DFT results

## Na4 P2 Zn1 (space group R3̄m)
GGA-PBEsol results
formation energy: -0.36 eV per atom

## Ag1 Ni3 (space group Pmm2)
HISS results
remark: doubtful: the cell isn't fully relaxed
calculated band gap: 0.00 eV

## δ-AuSn (space group P63/mmc), +1% biaxial strain in the (0001) plane
MVS results
density of states within about 0.2 eV of the Fermi level: 0.320 states/eV per atom
mean Fermi velocity: 12.25 10⁵ m/s

## Au1 Pt3 (space group Cmmm)
r²SCAN results
density of states within about 0.2 eV of the Fermi level: 1.122 states/eV per atom
mean Fermi velocity: 4.053 10⁵ m/s

## ordered ZnS₀.₆₂₅Se₀.₂₅Te₀.₁₂₅ (space group P3m1), +0.75% (0001) biaxial strain
GGA-PBEsol results
onset of strong absorption (10 per μm): 2.969 eV
reflectance at 589 nm: 24.37 %
refractive index at 589 nm: 2.941
extinction coefficient at 589 nm: 0.147
refractive index at 193 nm: 1.985
extinction coefficient at 193 nm: 2.203

## Mn3 Pd1 Ti4 (space group P4/mmm)
GGA-PBEsol results
volume: 13.3 Å³ per atom

## Bi7 Ga5 In2 (space group R3m)
LDA results
calculated band gap: 0.00 eV

## Co5NiTe8 (space group F-43m)
r²SCAN results
density: 7.840 g/cm³
mean distance to the nearest neighbour: 2.456 Å
lattice constant a: 10.52 Å
mean distance from the Te site to its 4 nearest neighbours: 2.517 Å

## Cu2 In2 Mg3 (space group R3̄m)
MACE-MPA-0 (machine-learned potential) results
lowest optical phonon at the zone centre (negative if imaginary): 57.42 cm⁻¹

## Ba1 Bi1 N3 (space group Pm3̄m), cell parameters taken from BaBiO₃
LAK results
density of states within about 0.2 eV of the Fermi level: 1.145 states/eV per atom

## C₆H₈N₈S₈ (space group C2/m), under 3 GPa
rVV10 results
volume: 12.1 Å³ per atom

## AlSr2NbO6 (space group I4/mmm), P4/mmm order with 100% unlike pairs
GGA-PBEsol results
energy relative to the P4/mmm order with 33% unlike pairs: -55.86 meV/atom

## CaPO3 (space group R-3)
HLE17 results
onset of strong absorption (10 per μm): 2.913 eV
reflectance at 589 nm: 18.12 %
refractive index at 589 nm: 2.482
extinction coefficient at 589 nm: 0.000
refractive index at 193 nm: 2.037
extinction coefficient at 193 nm: 0.511

## Pt7 Ta1 (space group Fm3̄m)
r²SCAN results
density of states within about 0.2 eV of the Fermi level: 0.870 states/eV per atom

## Al2O3 (space group P63/mmc)
r²SCAN results
volume: 9.0 Å³ per atom
measured: Al2O3 (R-3c): volume = 8.49 Å³/atom (diffraction)

## Al3 Cu7 Ru2 (space group I4̄m2), +2% (001) biaxial strain
r²SCAN results
calculated band gap: 0.00 eV

## Ag1 Ir1 Ni1 Rh1 (space group Cmm2)
LDA results
density of states within about 0.2 eV of the Fermi level: 1.653 states/eV per atom
mean Fermi velocity: 2.618 10⁵ m/s
largest spin moment on one atom: 0.000 μB

## C₅H₁₀N₂Te₂ (space group C2/c)
r²SCAN+D3(BJ) results
remark: doubtful
electron effective mass: 2.96 electron masses

## Zn2MoO4 (space group C2/c), +2.4% uniaxial strain along [010], other dimensions held
WC results
calculated smallest direct gap: 0.704 eV

## Al1 C2 Cr2 Ti1 (space group P6₃/mmc), uniaxial strain ε = +1% along [0001]
GGA-PBEsol results
volume: 10.6 Å³ per atom

## Cs2YbBrCl3 (space group Cmcm)
GGA-PBEsol results
shear modulus (Hill average): 9.61 GPa
Young's modulus (Hill average): 24.96 GPa
highest zone-centre vibration of the computed cell: 280.9 cm⁻¹
energy relative to the Immm order: -32.02 meV/atom
Poisson's ratio (Hill average): 0.299
longitudinal speed of sound in a polycrystal: 2.797 km/s

## B1 O4 W1 (space group I4̄)
PET-OMat-S (machine-learned potential) results
remark: doubtful: it relaxed to a cell whose proportions differ from the given one's by over 8%
volume: 15.7 Å³ per atom

## Co1 Ru4 Zr5 (space group P4/mmm), under 12 GPa
GGA-PBEsol results
remark: doubtful
density of states within about 0.2 eV of the Fermi level: 0.439 states/eV per atom

## cinnabar (HgS)
PET-OMAD-S+D3(BJ) (machine-learned potential) results
volume: 21.5 Å³ per atom
measured: volume = 23.55 Å³/atom (diffraction)